Simulation summary

WMoSe2Te2 (P3m1)
functional: PBE+D3(BJ)
D_calc: 8.741 g/cm3
⟨dNN⟩: 2.601 angstrom
unit-cell edge length a: 3.387 angstrom
c-axis length: 13.25 angstrom
mean distance between the molybdenum site and the 6 closest atoms: 2.625 angstrom

Ni2Si3 (P-3m1)
functional: PBE
D_calc: 5.199 g/cm3
⟨dNN⟩: 2.340 angstrom
unit-cell edge length a: 3.851 angstrom
c-axis length: 5.014 angstrom
average distance from the Si site to the atoms in its nearest-neighbour shell: 2.564 angstrom

Ti2CSn MAX phase (P63/mmc)
functional: PBE
D_calc: 6.244 g/cm3
⟨dNN⟩: 2.350 angstrom
unit-cell edge length a: 3.177 angstrom
c-axis length: 13.78 angstrom
mean distance between the titanium site and the 3 closest atoms: 2.144 angstrom
measured: density 6.4 g/cm³ (theoretical density from lattice parameters), a = 3.163, c = 13.679 Å (211 MAX phase)

Br3 Cs1 Cu2 (Cmcm, #63)
functional: PBE
D_calc: 4.414 g/cm3
⟨dNN⟩: 2.698 angstrom
unit-cell edge length a: 9.864 angstrom
b: 13.26 angstrom
c-axis length: 5.748 angstrom
average distance from the Br site to the atoms in its nearest-neighbour shell: 2.514 angstrom
measured: a = 9.871, b = 12.348, c = 5.813 Å (diffraction, on the paper's own axes)

Ge2 O8 Pb1 Si1 (P2, #3)
functional: PBE
D_calc: 6.877 g/cm3
⟨dNN⟩: 1.854 angstrom
unit-cell edge length a: 4.535 angstrom
b: 5.501 angstrom
c-axis length: 4.932 angstrom
lattice parameter β (conventional cell): 93.63 degrees

Ba3 O9 Pb1 Sn1 Zr1 (Amm2, #38)
functional: PBE
D_calc: 7.056 g/cm3
⟨dNN⟩: 2.265 angstrom
unit-cell edge length a: 4.255 angstrom
b: 5.988 angstrom
c-axis length: 17.98 angstrom
mean distance between the lead site and the 6 closest atoms: 2.163 angstrom

As1 Ga3 Sb2 (Imm2, #44)
functional: PBEsol
D_calc: 5.502 g/cm3
⟨dNN⟩: 2.522 angstrom
unit-cell edge length a: 4.226 angstrom
b: 12.66 angstrom
c-axis length: 5.954 angstrom
mean distance between the antimony site and the 4 closest atoms: 2.637 angstrom

Al2 Cu1 (I4/mmm, #139)
functional: PBE
D_calc: 4.407 g/cm3
⟨dNN⟩: 2.648 angstrom
unit-cell edge length a: 2.774 angstrom
c-axis length: 11.50 angstrom
mean distance between the copper site and the 14 closest atoms: 2.866 angstrom
measured: a = 4.04 Å (θ' (tetragonal)); Al2 Cu1 (θ, tetragonal, I4/mcm): density 4.34 g/cm³

Ba2 Hf1 Mn1 O6 (P4/mmm, #123)
functional: PBE
remark: not the ground state
D_calc: 7.334 g/cm3
⟨dNN⟩: 2.162 angstrom
unit-cell edge length a: 4.122 angstrom
c-axis length: 8.051 angstrom
mean distance between the hafnium site and the 6 closest atoms: 2.082 angstrom

ScCu4Al8 (I4/mmm)
functional: r²SCAN
D_calc: 4.515 g/cm3
⟨dNN⟩: 2.596 angstrom
unit-cell edge length a: 8.665 angstrom
c-axis length: 5.046 angstrom
mean distance between the scandium site and the 20 closest atoms: 3.183 angstrom

Al1 N1 O4 (P3_121, #152)
functional: r²SCAN
D_calc: 2.953 g/cm3
⟨dNN⟩: 1.437 angstrom
unit-cell edge length a: 4.421 angstrom
c-axis length: 10.46 angstrom
mean distance between the nitrogen site and the 4 closest atoms: 1.370 angstrom

EuMg2Sb2 (P-3m1), at 6 GPa
functional: PBE
D_calc: 5.613 g/cm3
⟨dNN⟩: 2.862 angstrom
mean distance between the magnesium site and the 7 closest atoms: 3.000 angstrom

Mo1 Ti2 V2 W1 (C2/m, #12)
functional: PBE
D_calc: 8.261 g/cm3
⟨dNN⟩: 2.694 angstrom
unit-cell edge length a: 8.781 angstrom
b: 5.119 angstrom
c-axis length: 5.190 angstrom
lattice parameter β (conventional cell): 124.6 degrees

ordered CdS0.75Te0.25 (P3m1, #156)
functional: PBEsol
D_calc: 5.186 g/cm3
⟨dNN⟩: 2.557 angstrom
unit-cell edge length a: 4.235 angstrom
c-axis length: 13.88 angstrom
mean distance between the cadmium site and the 4 closest atoms: 2.602 angstrom

cubic perovskite BaMoO3
functional: PBEsol
D_calc: 7.237 g/cm3
⟨dNN⟩: 2.172 angstrom
unit-cell edge length a: 4.011 angstrom
mean distance between the molybdenum site and the 6 closest atoms: 2.006 angstrom
measured: density 7.08 g/cm³ (cubic perovskite, theoretical density), a = 4.04 Å (cubic perovskite)

B1 CdS, input structure: Pmmn, No. 59
functional: PBE+D3(BJ)
D_calc: 6.019 g/cm3
⟨dNN⟩: 2.711 angstrom
unit-cell edge length a: 5.423 angstrom
closest interatomic contact involving cadmium: 2.711 angstrom
measured: a = 5.464 Å (powder); CdS (P63mc): density 4.82 g/cm³ (300 K)

WCoSi4 (P4/mmm)
functional: PBEsol
D_calc: 7.074 g/cm3
⟨dNN⟩: 2.337 angstrom
unit-cell edge length a: 3.523 angstrom
c-axis length: 6.716 angstrom
mean distance between the tungsten site and the 8 closest atoms: 2.592 angstrom

Co1 Fe1 La2 O6 (P4/mmm, #123)
functional: PBE
D_calc: 7.098 g/cm3
⟨dNN⟩: 2.072 angstrom
unit-cell edge length a: 3.869 angstrom
c-axis length: 7.636 angstrom
mean distance between the cobalt site and the 6 closest atoms: 1.924 angstrom

S4 Ta1 W1 (P2/m, #10)
functional: PBE+D3(BJ)
D_calc: 7.682 g/cm3
⟨dNN⟩: 2.433 angstrom
unit-cell edge length a: 5.632 angstrom
b: 3.259 angstrom
c-axis length: 5.806 angstrom
lattice parameter β (conventional cell): 90.26 degrees

Al1 Ga1 O4 Zn1 (Imma, #74)
functional: PBEsol
D_calc: 5.394 g/cm3
⟨dNN⟩: 1.937 angstrom
unit-cell edge length a: 5.774 angstrom
b: 5.849 angstrom
c-axis length: 8.243 angstrom
mean distance between the aluminum site and the 6 closest atoms: 1.928 angstrom

fcc Ni
functional: PBE
D_calc: 8.952 g/cm3
⟨dNN⟩: 2.488 angstrom
unit-cell edge length a: 3.518 angstrom
mean distance between the nickel site and the 12 closest atoms: 2.488 angstrom
measured: density 8.89 g/cm³ (fcc), a = 3.524 Å (face-centered cubic, 300 K)

Al5 In1 N6 (Cm, #8)
functional: r²SCAN
D_calc: 4.133 g/cm3
⟨dNN⟩: 1.904 angstrom
unit-cell edge length a: 11.63 angstrom
b: 3.166 angstrom
c-axis length: 7.533 angstrom
lattice parameter β (conventional cell): 104.8 degrees

SbBP2 (R3m)
functional: PBE
D_calc: 4.161 g/cm3
⟨dNN⟩: 2.147 angstrom
unit-cell edge length a: 3.437 angstrom
c-axis length: 22.76 angstrom
mean distance between the antimony site and the 4 closest atoms: 2.769 angstrom

Bi1 K1 O6 Sn2 (P4/mmm, #123)
functional: r²SCAN
D_calc: 7.248 g/cm3
⟨dNN⟩: 2.181 angstrom
unit-cell edge length a: 4.056 angstrom
c-axis length: 8.098 angstrom
mean distance between the tin site and the 6 closest atoms: 2.039 angstrom

C1 Si6 Sn1 (P-42m, #111)
functional: PBE
D_calc: 3.270 g/cm3
⟨dNN⟩: 2.175 angstrom
unit-cell edge length a: 5.378 angstrom
c-axis length: 5.254 angstrom
mean distance between the carbon site and the 4 closest atoms: 2.027 angstrom

Ag1 Al1 Te2 (Amm2, #38)
functional: PBE+D3(BJ)
D_calc: 6.208 g/cm3
⟨dNN⟩: 2.771 angstrom
unit-cell edge length a: 3.915 angstrom
b: 3.891 angstrom
c-axis length: 13.70 angstrom
mean distance between the silver site and the 5 closest atoms: 2.848 angstrom

Nb3TiO8 (C222)
functional: PBEsol
D_calc: 5.446 g/cm3
⟨dNN⟩: 1.981 angstrom
unit-cell edge length a: 5.618 angstrom
b: 8.779 angstrom
c-axis length: 5.620 angstrom
mean distance between the titanium site and the 6 closest atoms: 2.000 angstrom

Cl6 Sn1 Tl2 (Fm-3m, #225), biaxially strained by -0.8% in the (110) plane
functional: PBE
D_calc: 4.573 g/cm3
⟨dNN⟩: 2.721 angstrom
smallest first-neighbour distance of thallium: 3.603 angstrom
first-shell Tl bond distance (max.): 3.660 angstrom
ε⊥ (normal to the (110) plane): 0.704 %

As1 Cs2 Nb1 P1 (Immm, #71)
functional: PBE
D_calc: 4.047 g/cm3
⟨dNN⟩: 2.904 angstrom
unit-cell edge length a: 4.935 angstrom
b: 5.097 angstrom
c-axis length: 15.16 angstrom
mean distance between the niobium site and the 4 closest atoms: 2.508 angstrom

B2 FeAl, biaxially strained by +1.6% in the (001) plane
functional: PBE
D_calc: 5.707 g/cm3
⟨dNN⟩: 2.502 angstrom
smallest first-neighbour distance of aluminum: 2.502 angstrom
first-shell Al bond distance (max.): 2.502 angstrom
ε⊥ (normal to the (001) plane): -1.645 %
measured: unstrained FeAl (Pm-3m): density 5.6 g/cm³

Mn1 O1 (P4_2/mmc, #131)
functional: PBEsol
remark: not the ground state
D_calc: 5.461 g/cm3
⟨dNN⟩: 1.929 angstrom
unit-cell edge length a: 2.938 angstrom
c-axis length: 4.999 angstrom
mean distance between the manganese site and the 4 closest atoms: 1.929 angstrom
measured: Mn1 O1 (Fm-3m): density 5.4 g/cm³ (given as specific gravity)

Cu5Pb2O6 (P-31m)
functional: PBE
D_calc: 7.565 g/cm3
⟨dNN⟩: 1.967 angstrom
unit-cell edge length a: 5.920 angstrom
c-axis length: 5.990 angstrom
average distance from the Cu site to the atoms in its nearest-neighbour shell: 1.910 angstrom